Simulation summary

Sc3In2GaN6 (space group C2) by PET-OMat-S+D3(BJ) (machine-learned potential) → formation energy from the elements -1.0 eV per atom
Ti6CN5 (space group P2/m) by SCAN → electronic density of states near the Fermi level (within about 0.4 eV) 0.368 states/eV per atom
Au2P3 (space group C2/m), copper-on-gold substitution (2-fold site), 1 in 12 by PBE+D3 (remark: doubtful: it includes the strain energy of another functional's geometry) → substitutional energy 0.0 eV
TiSi3O8 (space group Cmmm), neutral vacant oxygen site (site 1 of 3), 24-atom cell by GGA-PBEsol → average nearest-neighbor outward relaxation at the defect site -0.061 Å, maximum host-atom displacement 0.284 Å
InGaP2 (space group Pmn21), (100) slab, 8.0 Å film by rSCAN (remark: doubtful: it includes the strain energy of another functional's geometry) → surface energy per unit area 0.8 J m-2
YGaO3 (space group R3c) by PBE0 → computed band gap 6.3 eV
SiGe (space group P1), neutral antisite germanium on the silicon sublattice (site 1 of 5), 30-atom cell, Si-rich by GGA-PBE → energy of formation 0.0 eV
orthorhombic chromium monoboride by r²SCAN → electronic density of states near the Fermi level (within about 0.2 eV) 0.596 states/eV per atom, mean carrier speed at the Fermi energy 3.648 10⁵ m/s
TiCo (space group Pm-3m) by DFT-LDA (remark: doubtful) → magnetic moment per atom 0.1 μB per atom
alpha-Si3N4 (space group P31c), O substituting for N (site 4 of 4), 1 in 16 by GGA-PBEsol → computed largest spacing between adjacent energy levels near the Fermi level 4.246 eV, computed electronic gap between occupied and empty levels 0.000 eV; vs experiment: undoped Si3N4 (P31c): optical gap = 5.6 eV (powder, diffuse reflectance edge)
T′-lanthanum cuprate, (100) slab, 5.9 Å film by r²SCAN (remark: doubtful) → electronic density of states near the Fermi level (within about 0.2 eV) 0.158 states/eV per atom
Ni3Sn4 (space group C2/m), (110) slab, 7.7 Å film by optB88-vdW → work function 4.4 eV
NbW (space group Cmmm), (010) slab, 20.5 Å film by GGA-PBE → electronic density of states near the Fermi level (within about 0.2 eV) 0.769 states/eV per atom
Hf2CO (space group R-3m), tantalum-on-hafnium substitution, 1 in 14 by r²SCAN → substitutional energy 1.4 eV
dizirconium silicide (Zr2Si) (space group I4/mcm), (101) slab, 4.1 Å film by DFT-LDA (remark: doubtful: it includes the strain energy of another functional's geometry) → surface energy per unit area 2.2 J m-2
scandium aluminate (ScAlO3) (space group R3c) by GGA-PBEsol → direction-averaged hole mass m_h (harmonic mean) 1.096 m₀
antimony phosphate (SbPO4) (space group P21/m), two-dimensional structure, 1 layer by MACE-MPA-0 (machine-learned potential) (remark: doubtful: it includes the strain energy of another functional's geometry) → formation energy from the elements -2.0 eV per atom
TaMoN2 (space group P3m1), (11-20) slab, 9.2 Å film by GGA-PBEsol → electronic density of states near the Fermi level (within about 0.2 eV) 0.383 states/eV per atom
SnGe2C3 (space group Imm2), (010) surface, 10.0 Å film, hydrogen-capped by GGA-PBEsol → surface energy referenced to the bulk and molecular H2 -0.278 J m-2
RuRhAl (space group I4mm) by GGA-PBE → lattice parameter a 2.885 Å, c 9.937 Å
calcium diazenide (CaN2) (space group I4/mmm), carbon-on-nitrogen substitution, 1 in 16 by GGA-PBE → substitutional energy 0.0 eV
Si3GeSn2 (space group P3m1), neutral interstitial silicon, 24-atom cell by GGA-PBE → maximum host-atom displacement 1.361 Å
PdAuSn8 (space group C222) by PET-MAD-S 1.6 (machine-learned potential) (remark: without LO-TO splitting) → maximum zone-center phonon frequency (no LO-TO splitting) 141 cm-1
Sr3LaSi8 (space group R32), gallium-on-silicon substitution (site 1 of 2), 1 in 16 by PET-MAD-S 1.6 (machine-learned potential) → substitutional energy -0.3 eV